CdHgC4N4S4 [I-4], P substituting for S, 8.33% P by vdW-DF2 => theoretical width of the largest electronic gap close to E_F 1.406 eV, theoretical E_LUMO − E_HOMO 0.716 eV [measured: undoped CdHgC4N4S4 (I-4): band gap 3.27 eV]
intermetallic TiPt2Ga [#59], germanium incorporated on the gallium sublattice (GeGa), substituted fraction x = 1/8 by GGA-PBEsol => DOS within ~0.4 eV of E_F 0.562 states/eV per atom
intermetallic Nb5Mo4Co [#123] by r²SCAN => DOS within ~0.2 eV of E_F 0.700 states/eV per atom
barium magnesium hydride (Ba2MgH6) [#164] by TASK => 50th-percentile optical transition energy 8.038 eV
gold nickel telluride (AuNi5Te8) [#119], neutral vacant nickel site (VNi) (6-fold site), 28-site supercell by optB88-vdW => DOS within ~0.4 eV of E_F 0.654 states/eV per atom
HfMnPd14 [P4/mmm], neutral Mn-on-Pd antisite (site 2 of 5), 32-atom cell by r²SCAN => DOS within ~0.4 eV of E_F 0.867 states/eV per atom, electron spin polarization in an energy window around E_F -8.91 %, cell spin magnetic moment 15.07 Bohr magnetons, maximum local spin moment 4.168 Bohr magnetons
intermetallic Y2LuSc3Pd6 [#71] by PET-OMAD-S (machine-learned potential) => atomic volume 19 Å³/atom
zirconium gallium nitride (Zr10Ga6N) [#162] by r²SCAN => formation energy -0.8 eV/atom
barium strontium cadmium arsenide (BaSrCdAs2) [#36], (010) surface plane, 8.7 Å thick film by r²SCAN => theoretical bandgap 1.0 eV
SnGe2 [I41/amd], (101) surface, 8.2 Å film, hydrogen-capped by r²SCAN => electron affinity (EA) 4.0 eV
Cd2Zn2SeTe3 [P-4m2], Mg substituting for Cd, 1 in 8 by HSE12 => theoretical width of the largest electronic gap close to E_F 2.029 eV, theoretical E_LUMO − E_HOMO 2.029 eV
Pt2Au [P-3m1], (0001) surface, 20.9 Å film by r²SCAN => ⟨d_NN⟩ 2.803 angstrom, slab thickness d between the centres of the outermost atoms 18.80 angstrom, separation of the closest pair of atoms 2.802 angstrom
Nb3TiC2N2 [#160], oxygen incorporated on the carbon sublattice (OC) (next to 3 Nb and 3 Ti), substituted fraction x = 1/8 by GGA-PBEsol => DOS within ~0.4 eV of E_F 0.361 states/eV per atom
intermetallic LaAu6 [#15] by SevenNet-0 (machine-learned potential) => formation energy -0.5 eV/atom
cesium gold bromide (Cs2AuBr7) [#139], (100) surface plane, 8.0 Å thick film by HSE => theoretical smallest valence-to-conduction band gap at the same k-point 2.376 eV
lithium neptunium oxide (Li4NpO5) [#87] by PBEsol+SOC (remark: doubtful: the moment doesn't fit the electron count, so bands are partly filled on this k-mesh) => maximum local spin moment 0.957 Bohr magnetons, largest absolute orbital contribution to an atom's magnetic moment 0.629 Bohr magnetons
NpOI [#129] by LDA+U => maximum local spin moment 4.022 Bohr magnetons
intermetallic CeCu2In [#225] by BEEF-vdW => DOS within ~0.4 eV of E_F 1.791 states/eV per atom, electron spin polarization in an energy window around E_F 54.78 %, maximum local spin moment 0.613 Bohr magnetons [measured: ordered moment 0.4 μB (single crystal, for Ce, neutron scattering)]
Li2O [Fm-3m], (311) surface, 18.0 Å film by GGA-PBEsol => theoretical smallest valence-to-conduction band gap at the same k-point 2.976 eV
intermetallic ScHfIrRh [#216] by MS1 => DOS within ~0.4 eV of E_F 0.618 states/eV per atom
intermetallic Zr2Pd9Cu [#123] by HSE12 => DOS within ~0.4 eV of E_F 0.333 states/eV per atom
intermetallic Ti8Ir2Ga [#12], (100) surface plane, 11.3 Å thick film by GGA-PBEsol => work function φ 4.2 eV
intermetallic Rh3Ga [#221], (111) surface plane, 6.6 Å thick film by HSE => DOS within ~0.2 eV of E_F 0.566 states/eV per atom
intermetallic HfZr2Zn3 [#123] by HSE => DOS within ~0.2 eV of E_F 0.183 states/eV per atom
barium calcium bromide (BaCa2Br6) [#162], (11-20) surface plane, 11.0 Å thick film by HSEsol => theoretical smallest valence-to-conduction band gap at the same k-point 5.441 eV
intermetallic Zr6MoAg [#12], (100) surface plane, 4.7 Å thick film by r2SCAN+SOC => DOS within ~0.2 eV of E_F 1.097 states/eV per atom
La6GaSn2 [P-62m], (10-10) surface, 7.1 Å film by AM05 => DOS within ~0.2 eV of E_F 1.369 states/eV per atom
SrH2F4 [#70] by GGA-PBEsol => atomic volume 12 Å³/atom
intermetallic Zr2InAl [#47] by GGA-PBEsol => formation energy -0.4 eV/atom
Al2Ga3As3Sb2 [#44], neutral vacant aluminum site (VAl) (next to 2 As and 2 Sb), pure-element reservoirs, 30-atom supercell by r²SCAN => E_f 3.1 eV
monoclinic GaTe [C2/m], sheet, 2 layers by r2SCAN+D3(BJ) => energy of cleavage 0.3 J m⁻²
CdZn3S4 [Cm], (010) surface, 9.6 Å film by r²SCAN => electron affinity (EA) 3.6 eV